Simulation summary

Q: What does r²SCAN+SOC give for a neutral Cu-on-Sn antisite (next to 12 Cu, 1 Sc and 3 Sn) in ScCu8Sn3 (P3m1) (36-atom cell, from the pure elements) (remark: doubtful: it includes the strain energy of another functional's geometry)?
A: The formation enthalpy is -0.48 eV.

Q: What does PBEsol+DMFT give for germanium-site copper (Cu_Ge) (4-fold site) in germanium nitride (I4₁/amd, #141) (1 out of 12)?
A: The maximum dynamically screened moment of a d shell in the paramagnetic state is 0.018 Bohr magnetons and the maximum equal-time d-shell moment is 0.393 Bohr magnetons.

Task: estimate the DFT (r2SCAN) result for silver-site arsenic (As_Ag) in silver indium selenide (R-3m, #166) (1 out of 13).
Answer: lattice parameter along the a axis 3.978 angstrom, cell parameter along the c axis 19.79 angstrom, average nearest-neighbor distance at the 6-coordinate dopant site 2.742 angstrom and ΔV_atom/V_atom 0.154 %

Task: estimate the hybrid DFT (HSE06) result for NiPtO₃ (R-3, #148) (remark: not the ground state).
Answer: net magnetic moment μ 0.40 μ_B/atom

Task: estimate the DFT (r2SCAN) result for a thin film exposing the (001) face of MgTaGe (~14 Å thick, indexed on the ordered crystal's axes, outermost Mg replaced by In).
Answer: vacuum work function 4.55 eV

Task: estimate the HSEsol result for the La₂Sc₃(11-20) surface (R-3m, #166) (6.8 Å thick film) (remark: doubtful: it includes the strain energy of another functional's geometry).
Answer: surface energy γ 1.11 J m⁻²

Task: estimate the DFT-PBEsol result for Y substituting for V in zircon-type ScVO4 (I41/amd) (1 in 6).
Answer: computed largest E_g near the Fermi energy 2.196 eV and computed gap between the highest occupied and lowest unoccupied levels 2.196 eV
Measurements on undoped ScVO4 (I41/amd) find an optical gap of 3.49 eV (77 K, lowest band of the luminescence excitation spectrum).

Task: estimate the r²SCAN+rVV10 result for MnI₄ (P-1, #2) (remark: doubtful: the moment doesn't fit the electron count, so bands are partly filled on this k-mesh).
Answer: largest atomic spin magnetic moment 3.669 Bohr magnetons

Task: estimate the DFT (r2SCAN) result for B2Al3N5 (Imm2).
Answer: ρ 3.371 g/cm^3, mean NN distance 1.688 angstrom, lattice parameter along the a axis 2.868 angstrom, b 14.28 angstrom, cell parameter along the c axis 4.153 angstrom and average distance from B to its 4 nearest neighbors 1.644 angstrom

Q: What does DFT-PBEsol give for Y₂Ni₃TiGe₄ (P-4m2, #115)?
A: The average DOS within approximately ±0.4 eV of the Fermi level is 0.513 states/eV per atom.

Task: estimate the optB88-vdW result for sulfur-site arsenic (As_S) (site 3 of 4) in niobium disulfide (P-6m2, #187) (1 out of 24) (remark: doubtful: it includes the strain energy of another functional's geometry).
Answer: substitution energy 2.23 eV

Task: estimate the DFT-PBEsol result for a neutral O vacancy (site 3 of 3) in Eu2SO6 (C2/c) (36-atom cell).
Answer: mean radial shift ⟨Δr⟩ of the defect's first neighbours (negative if inward) 0.187 angstrom and maximum host-atom displacement 0.399 angstrom

Q: What does r²SCAN+SOC give for aluminum-site mercury (Hg_Al) in Rh₂CuAl (P4/mmm, #123) (1 out of 8)?
A: The substitution energy is 3.21 eV.

Task: estimate the TASK result for Bi₂PoSe₂ (R3m, #160).
Answer: hole effective mass m_h* harmonically averaged over directions 0.214 m₀

Task: estimate the MACE-MPA-0 (machine-learned potential) result for Cr₅Al (P4/mmm, #123) (remark: without LO-TO splitting).
Answer: top zone-centre optical mode 330 cm-1

Task: estimate the N12-SX result for the Ba₂OsH₆(1 1 1) surface (Fm-3m, #225) (4.6 Å thick film).
Answer: conduction band minimum below the vacuum level 1.15 eV

Q: What does HSEsol give for neutral chromium on the molybdenum site (Cr_Mo) in MoCrC (P3m1, #156) (27-atom simulation cell)?
A: The average DOS within approximately ±0.4 eV of the Fermi level is 0.502 states/eV per atom.

Task: estimate the DFT-PBEsol result for GdAgSi (P-62m, #189).
Answer: average DOS within approximately ±0.4 eV of the Fermi level 0.304 states/eV per atom, spin polarization ratio near the Fermi energy -19.65 % and largest atomic spin magnetic moment 6.998 Bohr magnetons

Q: What does DFT (r2SCAN) give for the Rb₂NaMnO₄(0 1 0) surface (P2₁/m, #11) (11.9 Å thick film)?
A: The conduction band minimum below the vacuum level is 2.27 eV.

Q: What does BEEF-vdW give for a sheet of PtSSe (P-3m1) (2 layers)?
A: The computed lowest direct bandgap is 1.022 eV.

Q: What does hybrid DFT (HSE06) give for the Ta₄PtNi(1 0 1) surface (P4/mcc, #124) (5.9 Å thick film)?
A: The average DOS within approximately ±0.2 eV of the Fermi level is 0.784 states/eV per atom.

Task: estimate the MACE-MPA-0 (machine-learned potential) result for Co8In (I4/mmm).
Answer: softest optical mode frequency at q = 0 (negative if unstable) 104.8 cm-1

Task: estimate the DFT-PBEsol result for the Sr₂Sc₂O₅(0 1 0) surface (C2/m, #12) (4.1 Å thick film).
Answer: conduction band minimum below the vacuum level 1.46 eV

Q: What does DFT-PBEsol give for a neutral O vacancy in Y3CuO (Cmcm) (30-atom cell, from the pure elements)?
A: The formation enthalpy is 6.26 eV.

Task: estimate the EV93 result for indium-site lead (Pb_In) in a sheet of InSbSe₃ (1 out of 4) (remark: doubtful).
Answer: vacuum work function 4.92 eV

Task: estimate the r²SCAN+rVV10 result for molybdenum-site lithium (Li_Mo) in hexagonal molybdenum ditelluride (1 out of 8).
Answer: substitution energy 1.80 eV

Task: estimate the DFT (r2SCAN) result for a neutral hafnium vacancy defect (v_Hf) in Hf₂ZnC (R-3m, #166) (28-atom simulation cell).
Answer: mean radial shift ⟨Δr⟩ of the defect's first neighbours (negative if inward) 0.124 angstrom and maximum host-atom displacement 0.255 angstrom

Task: estimate the r²SCAN+rVV10 result for hafnium-site iron (Fe_Hf) (15-fold site) in Hf₅Si₃ (P6₃/mcm, #193) (1 out of 20).
Answer: average DOS within approximately ±0.4 eV of the Fermi level 0.474 states/eV per atom, spin polarization ratio near the Fermi energy -4.69 %, net spin magnetic moment per cell 3.21 Bohr magnetons and largest atomic spin magnetic moment 3.050 Bohr magnetons

Q: What does LDA+U give for the MnAuO₃(1 0 0) surface (P2₁/m, #11) (17.8 Å thick film) (remark: not the ground state)?
A: The largest atomic spin magnetic moment is 3.798 Bohr magnetons.

Task: estimate the hybrid DFT (HSE06) result for Mn substituting for Ti in TiCoSi (P-62m) (1 in 9) (remark: doubtful: it includes the strain energy of another functional's geometry).
Answer: substitution energy -0.06 eV

Task: estimate the DFT-PBEsol result for the HfPt₇(1 0 0) surface (I4/mmm, #139) (7.9 Å thick film).
Answer: vacuum work function 5.22 eV

Q: What does hybrid DFT (HSE06) give for a neutral Sr-on-Ba antisite in Ba2SrUO6 (R-3) (30-atom cell, from the pure elements) (remark: doubtful: it includes the strain energy of another functional's geometry)?
A: The formation enthalpy is 0.15 eV.